Computed values

Calculations on a 2D form of WSeTe (ε = +2.25% along the shortest lattice translation, zero transverse strain) with CHGNet 0.3.0 (machine-learned potential) (remark: without LO-TO splitting) yield a maximum zone-center phonon frequency (no LO-TO splitting) of 228 cm-1.

With DFT (PBEsol), we obtain for TaSi2 (P6222) (on the lattice of TaGe2) (remark: without LO-TO splitting) a maximum zone-center phonon frequency (no LO-TO splitting) of 353 cm-1.

With MACE-MPA-0 (machine-learned potential), we obtain for CoNiC2 (Amm2) (remark: without LO-TO splitting) a maximum zone-center phonon frequency (no LO-TO splitting) of 971 cm-1.

Experiment gives unstrained CeO2 (cubic fluorite, Fm-3m) a highest zone-centre phonon of 464 cm⁻¹ (ceramic, 300 K, Raman scattering). Calculations on ceria (CeO2) (Fm-3m) (+1% uniaxial strain along [110]) with PBE+D3(BJ) (remark: without LO-TO splitting) yield a maximum zone-center phonon frequency (no LO-TO splitting) of 416 cm-1.

Calculations on delafossite AgLuO$_{2}$ (R-3m) (+1.5% axial strain in the [11-20] direction) with DFT (PBEsol) (remark: without LO-TO splitting) yield a maximum zone-center phonon frequency (no LO-TO splitting) of 618 cm-1.

Experiment gives unstrained Al2CoO4 (Fd-3m) a highest zone-centre phonon of 751 cm⁻¹ (powder, Raman). With rigid-ion Morse (force field), we obtain for cobalt blue (Al$_{2}$CoO$_{4}$) ((001) biaxial strain, ε = +2.4%) (remark: without LO-TO splitting) a maximum zone-center phonon frequency (no LO-TO splitting) of 917 cm-1.

Calculations on WC-type TaC (P-6m2) with MACE-MPA-0 (machine-learned potential) (remark: without LO-TO splitting) yield a maximum zone-center phonon frequency (no LO-TO splitting) of 385 cm-1.

Calculations on MgKSb (P4/nmm) ((001) biaxial strain, ε = -3%) with PET-OMat-S (machine-learned potential) (remark: without LO-TO splitting) yield a maximum zone-center phonon frequency (no LO-TO splitting) of 268 cm-1.

Calculations on AlGa$_{2}$In$_{3}$Sb$_{6}$ (C222) with PET-OMAD-S (machine-learned potential) (remark: without LO-TO splitting) yield a maximum zone-center phonon frequency (no LO-TO splitting) of 296 cm-1.

Calculations on InScYN$_{3}$ (P3m1) with MACE-MPA-0 (machine-learned potential) (remark: without LO-TO splitting) yield a maximum zone-center phonon frequency (no LO-TO splitting) of 545 cm-1.

Measurements on unstrained In2O3 (R-3c) find a highest zone-centre phonon of 590.3 cm⁻¹ (powder, room-temperature Raman scattering). With DFT (PBEsol), we obtain for corundum-type In2O3 (R-3c) (+1.5% shear strain between [1-100] and [0001]) (remark: without LO-TO splitting) a maximum zone-center phonon frequency (no LO-TO splitting) of 589 cm-1.

Calculations on SnAl$_{2}$PbO$_{6}$ (Fm-3m) with PET-OMat-S (machine-learned potential) (remark: without LO-TO splitting) yield a maximum zone-center phonon frequency (no LO-TO splitting) of 756 cm-1.